Calculated properties

compound  space group  functional  volume per atom [Å³/atom]  measured
CuZnGaSe$_{3}$  Cm  r2SCAN meta-GGA  22.1  -
Bi$_{2}$CoPdO$_{6}$  P2$_{1}$/c  r2SCAN+U  12.3  -
TiNb$_{3}$O$_{6}$  R-3  r2SCAN+U  13.1  -
La$_{5}$V$_{2}$O$_{12}$  C2  r2SCAN+U  15.1  -
ordered Hg$_{0.2}$Cd$_{0.8}$S  R3m  r2SCAN+rVV10  25.1  -
natisite-type lithium vanadyl silicate  -  r2SCAN+U  9.9  volume = 9.98 Å³/atom (293 K, diffraction)
La$_{2}$Zr$_{2}$O$_{5}$S$_{2}$  I4/mmm  r2SCAN meta-GGA  18.0  -
Gd$_{2}$CCl  R-3m  r2SCAN meta-GGA  20.3  -
Cs$_{4}$Sb$_{2}$O$_{5}$  Cm  r2SCAN+rVV10  26.4  -
Ag$_{2}$MgSnTe$_{4}$  I-42m  r2SCAN+rVV10  33.1  -
lithium cobalt(II) phosphate (LiCoPO$_{4}$)  C2/c  r2SCAN+U  9.8  LiCoPO4 (Pnma): volume = 10.15 Å³/atom (243 K, diffraction)
CdBeS$_{2}$  Pna2$_{1}$  r2SCAN meta-GGA  19.1  -
BeCdGe$_{2}$P$_{4}$  I-4  r2SCAN meta-GGA  19.9  -
Zn3SeS2  Cc  r2SCAN meta-GGA  20.6  -
Sr5Co2N4  P4/ncc  r2SCAN meta-GGA  21.1  volume = 21.27 Å³/atom (295 K, diffraction)
InTaO4  Pnc2  r2SCAN meta-GGA  12.1  InTaO4 (P2/c): volume = 11.98 Å³/atom (diffraction)
VO2  C2/c  r2SCAN+U  11.9  VO2 (P21/c): volume = 9.84 Å³/atom (diffraction)
MgCdS2  P-4m2  r2SCAN meta-GGA  24.0  -
phenakite-type beryllium phosphorus nitride  -  r2SCAN meta-GGA  9.3  -
Cu$_{2}$CrS$_{4}$  I-42m  r2SCAN+rVV10  19.3  -
AlSiSe  R-3m  r2SCAN+rVV10  23.4  -
ordered CdSe$_{0.25}$S$_{0.75}$  R3m  r2SCAN+rVV10  25.8  -
dibarium titanate (Ba$_{2}$TiO$_{4}$)  I4/mmm  r2SCAN meta-GGA  15.3  Ba2TiO4 (P21/c): volume = 17.65 Å³/atom (diffraction)
Sc$_{4}$Co$_{7}$Ge$_{6}$  Im-3m  r2SCAN meta-GGA  14.0  -
Ag2ZrF6  P42/mnm  r2SCAN meta-GGA  16.8  -
ZrRuGe  Ima2  r2SCAN meta-GGA  16.5  -
Sr$_{2}$Fe$_{3}$O$_{3}$S$_{2}$  Pbam  r2SCAN meta-GGA  14.9  -
BeP2  P41212  r2SCAN meta-GGA  16.4  -
Ba$_{2}$CaS$_{3}$  Immm  r2SCAN+rVV10  29.4  -
Ba$_{2}$Cu$_{2}$GaF$_{12}$  P-1  r2SCAN meta-GGA  13.2  -
Ba$_{2}$Cu$_{2}$NiF$_{12}$  P-1  r2SCAN+U  13.2  -
Na$_{2}$TiO$_{3}$  C2/c  r2SCAN meta-GGA  13.2  -